Crystal	Symmetry	experimental value	Method	Remark	Result
PuRb$_{2}$O$_{4}$	I4/mmm	-	r²SCAN	-	largest atomic moment 1.90 μB; magnetisation 0.00 T
CoSi$_{2}$O$_{6}$	C2	-	r2SCAN+U	-	largest atomic moment 3.08 μB; magnetisation 0.00 T; lead of parallel spins over the best other order -14.3 meV per magnetic atom
RuHg$_{7}$Mg$_{8}$Se$_{8}$S$_{7}$Cl	Cm	-	r2SCAN+rVV10	-	largest atomic moment 1.78 μB; magnetisation 0.00 T; lead of parallel spins over the best other order -54 meV per magnetic atom
Mn$_{2}$V$_{3}$	R$\bar{3}$m	-	r²SCAN	-	largest atomic moment 2.39 μB; magnetisation 0.00 T; size of the spin polarisation at Fermi level 0.00 %
V$_{7}$Te$_{10}$	P$\bar{1}$	-	r2SCAN+rVV10	-	largest atomic moment 2.17 μB; magnetisation 0.42 T; size of the spin polarisation at Fermi level 92 %; lead of parallel spins over the best other order 13 meV per magnetic atom
MnFe4Hg	P4/nmm	-	r²SCAN	-	largest atomic moment 3.71 μB; magnetisation 2.02 T; size of the spin polarisation at Fermi level 52 %; lead of parallel spins over the best other order 4 meV per magnetic atom
Bi$_{2}$NiBa$_{5}$	Pbam	-	r²SCAN	the magnetic order is undecided	largest atomic moment 0.13 μB; magnetisation 0.03 T; size of the spin polarisation at Fermi level 48 %
copper oxyselenite (Cu$_{2}$O(SeO$_{3}$))	P2$_{1}$3	ordered moment 0.92 μB (cubic chiral, for Cu, 20 K, neutron powder diffraction), saturation moment per atom 0.1429 μB (single crystal, 2 K, SQUID magnetometry)	r2SCAN+U	-	largest atomic moment 0.69 μB; magnetisation 0.13 T; lead of parallel spins over the best other order -11 meV per magnetic atom
C15b Ni$_{5}$Zr	-	-	r²SCAN	-	largest atomic moment 0.70 μB; magnetisation 0.25 T; size of the spin polarisation at Fermi level 61 %; lead of parallel spins over the best other order 63 meV per magnetic atom
NbMnLa$_{2}$O$_{6}$	P2$_{1}$/c	-	r²SCAN	-	largest atomic moment 4.09 μB; magnetisation 0.35 T; lead of parallel spins over the best other order 20 meV per magnetic atom
Co$_{2}$La$_{2}$Si$_{2}$I	I4/mmm	-	r²SCAN	-	largest atomic moment 0.83 μB; magnetisation 0.00 T; size of the spin polarisation at Fermi level 0.00 %; lead of parallel spins over the best other order -19 meV per magnetic atom
Ag$_{4}$AuRu$_{3}$S$_{8}$O$_{32}$	P$\bar{1}$	-	r²SCAN	the magnetic order is undecided	largest atomic moment 0.88 μB; magnetisation 0.09 T; lead of parallel spins over the best other order 0.0 meV per magnetic atom
Cu$_{2}$Pt$_{4}$Rh	R$\bar{3}$m	-	r²SCAN	the magnetic order is undecided	largest atomic moment 0.53 μB; magnetisation 0.12 T; size of the spin polarisation at Fermi level 9 %; lead of parallel spins over the best other order 1 meV per magnetic atom
Ni$_{5}$VGe$_{3}$	P6$_{3}$/mcm	-	r²SCAN	-	largest atomic moment 1.52 μB; magnetisation 0.00 T; size of the spin polarisation at Fermi level 0.00 %; lead of parallel spins over the best other order -138 meV per magnetic atom
Co2VAl	Fm-3m	ordered moment 0.92 μB (for Co), saturation moment per atom 0.4875 μB	r²SCAN	-	largest atomic moment 1.12 μB; magnetisation 0.50 T; size of the spin polarisation at Fermi level 100 %; lead of parallel spins over the best other order 98 meV per magnetic atom
HgAuMn	P4mm	-	r²SCAN	-	largest atomic moment 4.23 μB; magnetisation 0.00 T; size of the spin polarisation at Fermi level 5 %; lead of parallel spins over the best other order -54 meV per magnetic atom
CuBe11Se12	Fdd2	-	r2SCANh	the magnetic order is undecided	largest atomic moment 0.22 μB; magnetisation 0.02 T
Al$_{8}$Co$_{3}$BeO$_{16}$	P6$_{3}$mc	-	r2SCAN+U	the magnetic order is undecided	largest atomic moment 2.59 μB; magnetisation 0.14 T; lead of parallel spins over the best other order -7 meV per magnetic atom
Ti$_{15}$GaO$_{32}$	Pm	-	r2SCAN+U	the magnetic order is undecided	largest atomic moment 0.62 μB; magnetisation 0.02 T; lead of parallel spins over the best other order 0.0 meV per magnetic atom
Co$_{20}$CsGe$_{6}$	P$\bar{3}$m1	-	r²SCAN	-	largest atomic moment 1.91 μB; magnetisation 1.10 T; size of the spin polarisation at Fermi level 44 %; lead of parallel spins over the best other order 47 meV per magnetic atom
MnAs$_{2}$	Pa$\bar{3}$	-	r²SCAN	-	largest atomic moment 3.35 μB; magnetisation 0.63 T; size of the spin polarisation at Fermi level 73 %; lead of parallel spins over the best other order 30 meV per magnetic atom
TcSb$_{2}$	Pnnm	-	GGA-PBEsol	-	largest atomic moment 0.52 μB; magnetisation 0.12 T; size of the spin polarisation at Fermi level 15 %; lead of parallel spins over the best other order 14 meV per magnetic atom
Cu2MgRe2Cl12	P2	-	r2SCAN+rVV10	-	largest atomic moment 1.70 μB; magnetisation 0.00 T; lead of parallel spins over the best other order -25 meV per magnetic atom
Ag$_{7}$CmV$_{7}$MoO$_{8}$F$_{32}$	P1	-	r²SCAN	the magnetic order is undecided	largest atomic moment 6.36 μB; magnetisation 0.16 T; lead of parallel spins over the best other order 0.0 meV per magnetic atom
Mn$_{8}$Sb$_{16}$O$_{33}$	Pm	-	r2SCAN+U	-	largest atomic moment 4.21 μB; magnetisation 0.00 T; lead of parallel spins over the best other order -25 meV per magnetic atom
Ta$_{2}$Ni$_{2}$Mg$_{2}$O$_{9}$	P$\bar{3}$c1	-	r2SCAN+U	-	largest atomic moment 1.71 μB; lead of parallel spins over the best other order -3 meV per magnetic atom
AgNa$_{4}$Cl$_{6}$	Cc	-	r2SCAN+rVV10	-	largest atomic moment 0.40 μB; magnetisation 0.00 T; lead of parallel spins over the best other order -2 meV per magnetic atom
Sn$_{15}$Cd$_{8}$MoMg$_{8}$As$_{31}$Se	P1	-	r2SCAN+rVV10	the magnetic order is undecided	largest atomic moment 0.68 μB; magnetisation 0.01 T; lead of parallel spins over the best other order -1 meV per magnetic atom
V2W10N13	Pmm2	-	r²SCAN	-	largest atomic moment 0.90 μB; magnetisation 0.01 T; size of the spin polarisation at Fermi level 3 %; lead of parallel spins over the best other order -18 meV per magnetic atom
GdSAt	Pmmn	-	r2SCAN+rVV10	-	largest atomic moment 6.97 μB; magnetisation 0.00 T; lead of parallel spins over the best other order -3 meV per magnetic atom
TcW$_{7}$Lu$_{15}$PbO$_{48}$	P1	-	r2SCANh	the magnetic order is undecided	largest atomic moment 0.98 μB; magnetisation 0.03 T
Mo3Fe3SiP2	P-62m	-	r²SCAN	-	largest atomic moment 2.15 μB; magnetisation 0.00 T; size of the spin polarisation at Fermi level 0.00 %; lead of parallel spins over the best other order -58 meV per magnetic atom